Formula  Symmetry  System  Functional  Result  measured
ferroelectric LiTaO3  R3c  -  r2SCAN, on the structure from r2SCAN  r2SCAN electronic dielectric constant ε∞ 4.62  electronic permittivity = 4.73 (single crystal, at 500 nm, in the basal plane, square of index near 500 nm, not long-wavelength limit)
orthorhombic Cs3Tl7Bi4  Immm, #71  -  r2SCAN+rVV10  shear modulus μ 8 GPa; E-modulus 20 GPa  -
Y3PtO  Cmcm  -  Ziman's formula (on r2SCAN's electron-phonon coupling, with PBEsol's spin-orbit correction)  d ln ρe-ph/dT at T = 300 K (r2SCAN, SOC-corrected where applicable) 0.352 % per K  -
monoclinic LaP2  Cc, #9  -  r2SCANh  calculated Eg^dir 1.41 eV; ρ_calc 4.79 g/cm³; E_hull (compound itself excluded from the hull) -9 meV/atom  density = 4.86 g/cm³ (high-temperature LaAs2 type, single crystal)
cubic PdAs3  Im-3, #204  -  r2SCAN  ρ_calc 6.69 g/cm³; E_hull (compound itself excluded from the hull) 49 meV/atom; energy of cohesion 3.39 eV per atom; electronic density of states at the Fermi level N(EF) 0.55 per eV per atom  -
tetragonal Ag2ZnSiTe4  I-4, #82  -  strained cells' levels (r2SCAN, without spin-orbit coupling)  CBM deformation potential E_def 5.7 eV  -
Ag2SiS3  P21/c  -  r2SCAN  formation energy per atom -0.47 eV per atom  -
infinite-layer SrFeO2  P4/mmm  -  r2SCAN+U  average volume per atom 13.9 A^3/atom  volume = 13.84 Å³/atom (diffraction)
Ta5SeS  I4mm  -  PBEsol  ρ(300 K) 29.0 uOhm cm  -
MgBeTe2  I-42d  -  AMSET without the carriers' screening of phonons (r2SCAN's bands fitted to HSE06's, with spin-orbit coupling)  polar optical phonon (POP) fraction of intrinsic electron scattering at 600 K 94 %; AMSET peak σS² along the most favourable axis divided by σS² along the least favourable axis at equal n-type doping and 600 K 1.5; AMSET power factor at 600 K and optimal electron doping along the most favourable axis 12.7 μW/(cm K²); σ (AMSET, ne = 10¹⁹ cm⁻³, T = 600 K) 56 S/cm; AMSET carrier mobility at an n-type doping level of 10¹⁹ cm⁻³ and T = 600 K 35 cm²/Vs  -
rhombohedral BiMg2FeO6  R3, #146  -  r2SCAN  ρ_calc 6.12 g/cm³; E_hull (compound itself excluded from the hull) 33 meV/atom; energy of cohesion 4.67 eV per atom  -
hexagonal Li2Pt  P6/mmm, #191  (21-30) face  r2SCAN  E_surf 0.89 J m⁻²  -